KSnSb (R3m) | SCAN (remark: doubtful: it includes the strain energy of another functional's geometry) | ΔH_f -0.4 eV per atom
CGe₁₂Si₃ (P3m1, trigonal) | rVV10 (remark: doubtful: it includes the strain energy of another functional's geometry) | ΔH_f 0.2 eV per atom
TaS (P6₃/mmc, hexagonal) | PBEsol | ΔH_f -0.9 eV per atom
rock-salt ZrC (Fm-3m) | PBEsol | ΔH_f -0.9 eV per atom [lab value: formation enthalpy = -45 kcal/mol (298 K)]
MnCo2Al3 (P4/mmm) | PBEsol | ΔH_f -0.5 eV per atom
Ba₂SeH₂ (I4/mmm, tetragonal) | RPA@r2SCAN | ΔH_f -1.3 eV per atom
InAu₂Sb (R-3m, rhombohedral) | RPA@r2SCAN | ΔH_f 0.0 eV per atom
NaCaLaH₆ (P3, trigonal) | vdW-DF | ΔH_f -0.6 eV per atom
TlPbTeBr (R3m, rhombohedral) | PET-OMAD-S (machine-learned potential) | ΔH_f -0.6 eV per atom
TaNi6Ga (P4/mmm) | LAK (remark: doubtful: it includes the strain energy of another functional's geometry) | ΔH_f -0.2 eV per atom
La₂CuAl₇ (P4mm, tetragonal) | PET-OMAD-S (machine-learned potential) | ΔH_f -0.3 eV per atom
SrZn₂GaSi (I4mm, tetragonal) | MACE-MPA-0 (machine-learned potential) | ΔH_f -0.4 eV per atom
BiAsS₃ (Pmn2₁, orthorhombic) | vdW-DF2 | ΔH_f -0.3 eV per atom
YScSe₂ (R-3m, rhombohedral) | PBEsol+SOC (remark: doubtful: it includes the strain energy of another functional's geometry) | ΔH_f -1.8 eV per atom
Zr₂VMo₃N₆ (P312, trigonal) | optB86b-vdW | ΔH_f -1.0 eV per atom
HgTe (Pnma, orthorhombic) | rVV10 | ΔH_f 0.0 eV per atom [lab value: HgTe (cubic, F-43m): formation enthalpy = -32.2 kJ/mol (298 K)]
Cd2BeSSe2 (P3m1) | r2SCAN | ΔH_f -0.8 eV per atom
AuAgSn (F-43m, cubic) | r2SCAN | ΔH_f -0.1 eV per atom
Ti₄CN₂O (P2/m, monoclinic) | revTPSS (remark: doubtful: it includes the strain energy of another functional's geometry) | ΔH_f -1.9 eV per atom
Ca2AuGa3 (Cm) | PBEsol | ΔH_f -0.6 eV per atom
Mg₂NiN₂ (Fmmm, orthorhombic) | PBEsol (remark: doubtful: it relaxed to a cell whose proportions differ from the given one's by over 8%) | ΔH_f -0.4 eV per atom
Ga₂Al₂N₃As (Cm, monoclinic) | PBEsol | ΔH_f -0.5 eV per atom
TaMoIr₂ (Cmmm, orthorhombic) | AM05 (remark: doubtful: it includes the strain energy of another functional's geometry) | ΔH_f -0.4 eV per atom
RuPt₃ (Pm-3m, cubic) | BEEF-vdW | ΔH_f 0.1 eV per atom
L12 PtCu₃ | TPSS | ΔH_f -0.1 eV per atom [lab value: formation enthalpy = -43.2 kJ/mol, or -0.112 eV per atom]
Mg3ZnSe2Te2 (C2) | PBEsol+D3(BJ) (remark: doubtful: it includes the strain energy of another functional's geometry) | ΔH_f -0.8 eV per atom
Cs₂RbKCl₂F₂ (P2/m, monoclinic) | PET-MAD-S 1.6+D3(BJ) (machine-learned potential) | ΔH_f -2.5 eV per atom
Y₂LuInO (P4/mmm, tetragonal) | r2SCAN | ΔH_f -1.6 eV per atom
AlSi (P2₁/m, monoclinic) | r2SCAN | ΔH_f 0.3 eV per atom
ScZrIr2 (Fm-3m) | LDA | ΔH_f -0.9 eV per atom
HfSSe (P-3m1, trigonal) | optB88-vdW (remark: doubtful: it includes the strain energy of another functional's geometry) | ΔH_f -1.6 eV per atom
Ag₂ThAu₂Se₄ (C2/m, monoclinic) | PBEsol | ΔH_f -0.5 eV per atom